CeBiTe (P4/nmm): calculated and measured properties

Lattice constant a
- calculated, DFT-PBEsol: 4.413 Å
- measured: 4.459 Å (single crystal, 298 K, single-crystal X-ray diffraction)

Lattice constant c
- calculated, DFT-PBEsol: 9.142 Å
- measured: 9.472 Å (single crystal, 298 K, single-crystal X-ray diffraction)